DFT results

Crystal & Space group & System & Method & Remark & Result & observed \\
\hline
ordered ZnS0.5Se0.5 & P3m1 & uniaxial [0001] strain of +0.5% & HSE06@PBE & - & calculated band gap 2.46 eV & - \\
AlNiZn & Imma & under 3 GPa & PBEsol & - & density of states within about 0.2 eV of the Fermi level 0.319 states/eV per atom & - \\
PdCrO2 & C2/m & - & PBE & - & density of states within about 0.4 eV of the Fermi level 0.322 states/eV per atom; largest spin moment on one atom 2.631 μB & PdCrO2 (R-3m): ordered moment 2.2 μB (for Cr, at 2 K, by neutron diffraction, on a single crystal) \\
TaVRe & Imma & - & PBE & - & calculated band gap 0.00 eV & - \\
MgZn & Pm-3m & - & PBEsol & - & volume 17.3 Å³/atom & - \\
TiW2NbO8 & Pmmm & +1% uniaxial strain along [010] & PBEsol & - & density of states within about 0.4 eV of the Fermi level 0.476 states/eV per atom; energy relative to the unstrained cell 1.610 meV/atom; uniaxial stress, positive in tension 4.982 GPa & - \\
Sn3Bi2 & Pn-3m & - & PBE & - & volume 39.2 Å³/atom & - \\
Cs3TaO8 & I-42m & +1.5% biaxial strain in the (110) plane & r2SCAN & doubtful & hole mass (harmonic mean over directions) 4.548 m_e & - \\